{"formula": "Ge3HfO8", "sg": "Immm", "xc": "PBEsol", "theoretical minimum direct band gap [eV]": 1.612}
{"formula": "Al2Co", "sg": "P-3m1, trigonal", "xc": "SevenNet-l3i5 (machine-learned potential)", "remark": "without LO-TO splitting", "highest-frequency Γ mode without LO–TO splitting [1/cm]": 353}
{"formula": "ZrSSe", "case": "two-dimensional (2D) nanosheet", "xc": "rSCAN", "theoretical bandgap energy [eV]": 1.1}
{"formula": "t-ZrO2", "case": "-1% uniaxial strain along [001]", "xc": "HSE06@PBE", "theoretical bandgap energy [eV]": 6.0, "lab value": "unstrained ZrO2 (tetragonal, P42/nmc): band gap = 5.8 eV"}
{"formula": "ordered Na0.5Li0.5VO3", "sg": "C2/c, monoclinic", "case": "+2% biaxial strain in the (001) plane, other dimensions held", "xc": "PBEsol", "strain energy [meV/atom]": 1.361, "half-trace of the in-plane stress tensor (compression negative) [GPa]": 1.126}
{"formula": "SnSrZr2O6", "sg": "P4/mmm, tetragonal", "xc": "PBE", "theoretical bandgap energy [eV]": 2.9}
{"formula": "KScHf2O6", "sg": "Amm2, orthorhombic", "case": "at 5 GPa", "xc": "PBEsol", "harmonic average of the effective mass of holes over crystal directions [m0]": 1.728}
{"formula": "ordered W0.5Mo0.5S1.5Te0.5", "sg": "P3m1, trigonal", "case": "-3% biaxial strain in the (0001) plane", "xc": "MACE-MPA-0+D3(BJ) (machine-learned potential)", "volume [Å^3/atom]": 18}
{"formula": "Mg3CdZn2S6", "sg": "P3m1, trigonal", "xc": "PBE", "static dielectric constant κ": 8}
{"formula": "Au", "sg": "Fm-3m, cubic", "xc": "PBEsol", "volume [Å^3/atom]": 17, "lab value": "volume = 16.88 Å³/atom (293 K, diffraction)"}
{"formula": "HfZr2Nb2N5", "sg": "I4mm, tetragonal", "case": "at 20 GPa", "xc": "PBEsol", "volume [Å^3/atom]": 11}
{"formula": "CsCl-type CsH", "case": "+0.75% shear strain between [110] and [001]", "xc": "PBE", "theoretical bandgap energy [eV]": 2.6, "lab value": "CsH (Fm-3m): band gap = 4.4 eV (at zero pressure)"}
{"formula": "rock-salt TlBr", "sg": "Fm-3m, cubic", "xc": "PBE", "theoretical bandgap energy [eV]": 2.0, "lab value": "TlBr (CsCl type, Pm-3m): band gap = 2.68 eV (indirect)"}
{"formula": "HfSnSi2O8", "sg": "P2", "xc": "RPBE", "conduction-band effective mass [m0]": 0.50}
{"formula": "In2Al3N5", "sg": "R-3m", "case": "+2.4% biaxial strain in the (0001) plane", "xc": "PBE", "unit-cell edge length a [Å]": 3.131, "lattice parameter c [Å]": 37.70, "mass density [g/cm^3]": 5.925, "nearest-neighbor distance averaged over all atoms [Å]": 2.161, "shortest center-to-vertex distance in the N coordination polyhedron [Å]": 2.117, "first-shell N bond distance (max.) [Å]": 2.323}
{"formula": "Nb2O5", "sg": "I4/mmm, tetragonal", "xc": "SevenNet-0 (machine-learned potential)", "volume [Å^3/atom]": 20, "lab value": "Nb2O5 (C2/c): volume = 11.91 Å³/atom (diffraction)"}